AsP [C2/m] by HSE06 -> calculated band gap 0.3 eV; vs experiment: P0.5As0.5 (alloy, Cmce): band gap 0.26 eV (absorption edge from polarised infrared reflection)
KLi2AcBi2 [P-3m1] by r²SCAN+rVV10 -> calculated band gap 0.9 eV
Sr5In2Ge [I4/mcm] by r2SCAN -> calculated band gap 0.0 eV
Ba3Fe2O6 [I4/mmm] by HSE06 -> calculated band gap 3.0 eV
Ba2CaBi2 [Ibam] by HSE06 -> calculated band gap 1.1 eV
CuCd2GaSe4 [I-42m] by HSE06 -> calculated band gap 1.4 eV
C12H9AgN4O3 [P-1] by r²SCAN+rVV10 -> calculated band gap 2.4 eV
C12H17ClO3 [P-1] by HSE06 -> calculated band gap 5.2 eV
Cs2Pd3S4 [Fmmm] by HSE06 -> calculated band gap 2.4 eV
Ca2MgS3 [Immm] by HSE06 -> calculated band gap 3.7 eV
RbBiTe2 [R-3m] by HSE06 -> calculated band gap 1.6 eV
Ca2NiC4 [Ibam] by r2SCAN -> calculated band gap 0.1 eV
C14H20CaO2 [Fdd2] by HSE06 -> calculated band gap 5.0 eV
Na6Ni3MnSb2O12 [P2] by r²SCAN+U -> calculated band gap 1.9 eV
RaCaSi [P4/nmm] by HSE06 -> calculated band gap 0.5 eV
Ba4Hf3TiO12 [Amm2] by HSE06 -> calculated band gap 4.5 eV